Computed values

Mn3Fe2RuAs3 (Amm2), +1.6% [100] uniaxial strain; PBE; density of states within about 0.2 eV of the Fermi level: 0.446 states/eV per atom; spin polarisation near the Fermi level: -46.64 %; largest spin moment on one atom: 3.168 μB; energy relative to the unstrained cell: 0.813 meV/atom; uniaxial stress, positive in tension: 1.320 GPa
NbNi (P4/nmm), at 7.5 GPa; PBEsol; density of states within about 0.2 eV of the Fermi level: 0.730 states/eV per atom; mean Fermi velocity: 3.647 10⁵ m/s
W3Ge2Si4 (Cm), under 4 GPa; PBE; density of states within about 0.2 eV of the Fermi level: 0.134 states/eV per atom
Nb2Se5 (C2/m), with the lattice vectors of Nb2S5; PBEsol; density of states within about 0.2 eV of the Fermi level: 0.348 states/eV per atom
ZrTiSi2 (Pmc21); r2SCAN; density of states within about 0.2 eV of the Fermi level: 0.272 states/eV per atom
Li2Ga2Se3Te (R3m); optB88-vdW; density of states within about 0.2 eV of the Fermi level: 0.513 states/eV per atom
Ga3PAsSb (P3m1); PBE+D3; density of states within about 0.2 eV of the Fermi level: 0.034 states/eV per atom
WSiC2 (P63mc); LDA; density of states within about 0.2 eV of the Fermi level: 0.478 states/eV per atom
V3MoO6 (R3), +0.8% biaxial strain in the (0001) plane; r2SCAN (remark: doubtful); density of states within about 0.2 eV of the Fermi level: 0.466 states/eV per atom; spin polarisation near the Fermi level: 96.83 %; largest spin moment on one atom: 1.942 μB; energy relative to the unstrained cell: 0.624 meV/atom; mean in-plane stress, positive in tension: 1.732 GPa
PdNi3Ge2Si2 (Pm), under 2.5 GPa; LAK; density of states within about 0.2 eV of the Fermi level: 0.254 states/eV per atom
NbTaCSi (R3m), with the lattice vectors of ZrTaCSi; vdW-DF; density of states within about 0.2 eV of the Fermi level: 0.693 states/eV per atom; mean Fermi velocity: 4.814 10⁵ m/s
Zr2Sn2SSe7, sheet; WC; density of states within about 0.2 eV of the Fermi level: 0.195 states/eV per atom
Cs2AuPI6 (P4/mmm); r2SCAN (remark: doubtful: the k-mesh, or the interpolation on it, may be too coarse); density of states within about 0.2 eV of the Fermi level: 0.147 states/eV per atom
pyrolusite (manganese dioxide), -1.5% biaxial (100) strain at constant perpendicular cell length; PBE; density of states within about 0.2 eV of the Fermi level: 0.189 states/eV per atom; largest spin moment on one atom: 2.461 μB; energy relative to the unstrained cell: 6.945 meV/atom; mean in-plane stress, positive in tension: -7.469 GPa [observed: unstrained MnO2 (rutile, P42/mnm): ordered moment 2.34 μB (for Mn, neutron scattering)]
Ba2RuNbO6 (P4/mmm), +2% biaxial strain in the (001) plane; r2SCAN; density of states within about 0.2 eV of the Fermi level: 0.230 states/eV per atom; spin polarisation near the Fermi level: -68.81 %; largest spin moment on one atom: 1.027 μB
CoNi2Ge6 (Immm), with the lattice vectors of CoNi2Si6; LDA; density of states within about 0.2 eV of the Fermi level: 0.240 states/eV per atom
α-Sn (Fd-3m), +0.75% biaxial strain in the (001) plane; PBEsol+SOC; density of states within about 0.2 eV of the Fermi level: 0.085 states/eV per atom
ordered Ta0.5Nb0.5B (Amm2), +3% [100] uniaxial strain; PBE; density of states within about 0.2 eV of the Fermi level: 0.221 states/eV per atom; energy relative to the unstrained cell: 13.87 meV/atom; uniaxial stress, positive in tension: 12.88 GPa
Ni3Fe (R-3m); PBE; density of states within about 0.2 eV of the Fermi level: 1.220 states/eV per atom; mean Fermi velocity: 2.678 10⁵ m/s; spin polarisation near the Fermi level: -71.65 %; largest spin moment on one atom: 2.622 μB [observed: Ni3Fe (Pm-3m): ordered moment 2.97 μB (for Fe, neutron diffraction)]
Ni4Hg3Si3 (Pm); PBE; density of states within about 0.2 eV of the Fermi level: 0.294 states/eV per atom
Au2Cu (P-3m1), under biaxial strain of +1.5% in the (0001) plane; PBE; density of states within about 0.2 eV of the Fermi level: 0.292 states/eV per atom; mean Fermi velocity: 11.21 10⁵ m/s; energy relative to the unstrained cell: 3.653 meV/atom
Mo2Ru3 (R-3m); r2SCAN; density of states within about 0.2 eV of the Fermi level: 1.186 states/eV per atom
Ca2AuInO4 (P4/mmm); PBE; density of states within about 0.2 eV of the Fermi level: 0.154 states/eV per atom
hcp chromium metal (P63/mmc); PBE; density of states within about 0.2 eV of the Fermi level: 1.557 states/eV per atom; mean Fermi velocity: 3.149 10⁵ m/s
Cr2NbMoN4 (P3m1), under biaxial strain of +1.5% in the (0001) plane; PBE; density of states within about 0.2 eV of the Fermi level: 0.520 states/eV per atom
MoSiC2 (P3m1); r²SCAN+SOC (remark: doubtful: the average over energy may be far from the value at the Fermi level itself, and can even change the other way); density of states within about 0.2 eV of the Fermi level: 0.284 states/eV per atom
PbSn (F222); LDA; density of states within about 0.2 eV of the Fermi level: 0.525 states/eV per atom
ordered Zr0.5Ti0.5PdSi2 (Pm), under biaxial strain of -1% in the (100) plane; r2SCAN; density of states within about 0.2 eV of the Fermi level: 0.274 states/eV per atom; energy relative to the unstrained cell: 1.667 meV/atom; mean in-plane stress, positive in tension: -1.661 GPa
Li2NF (P-6m2), under 5 GPa; WC; density of states within about 0.2 eV of the Fermi level: 0.101 states/eV per atom
TaV2MoSe6 (R3); revTPSS (remark: doubtful); density of states within about 0.2 eV of the Fermi level: 0.348 states/eV per atom; largest spin moment on one atom: 2.019 μB
TiNbO4 (Cmmm); PBEsol; density of states within about 0.2 eV of the Fermi level: 0.573 states/eV per atom
Nb2Cd3Sb4 (P-43m); PBEsol; density of states within about 0.2 eV of the Fermi level: 0.764 states/eV per atom